DFT results

When C₅H₃Cl₂HgI₂P in C2/c is calculated with HSE06+D3(BJ), the calculated band gap is 2.89 eV.
We ran r2SCAN meta-GGA on In4AlP2As3 in R3m and found that its calculated lowest direct band-gap energy E_dir is 0.609 eV.
When Ru₉Ni intermetallic in P6̄m2 (-3.6% biaxial strain in the (0001) plane, other dimensions held) is calculated with vdW-DF3-opt1, the average DOS within approximately ±0.2 eV of the Fermi level is 0.832 states/eV per atom.
When the potassium praseodymium sulfide KPrS₂ in R3̄m is calculated with DFT (PBEsol) (remark: doubtful: the cell may not be fully relaxed), the mean nearest-neighbour (NN) spacing is 2.909 Å, the shortest S–X distance (X in the first shell) is 2.813 Å and the maximum first-shell bond length around sulfur is 2.813 Å.
We ran r2SCAN+SOC on Ag7Ga in Fmmm and found that its atomic volume is 17.1 Å3/atom.
When the cadmium zinc mercury selenide Cd₄ZnHgSe₆ in P1 is calculated with HSE06 hybrid DFT, the atomic volume is 28.0 Å3/atom.
We ran HSE06 hybrid DFT on Ti₄B₂SnPb in P2/m and found that its atomic volume is 16.2 Å3/atom.
When bismuth-I (+1% biaxial strain in the (10-10) plane) is calculated with WC, the atomic volume is 35.1 Å3/atom. Measurements on unstrained Bi (R-3m) find a volume of 34.99 Å³/atom (4 K, diffraction).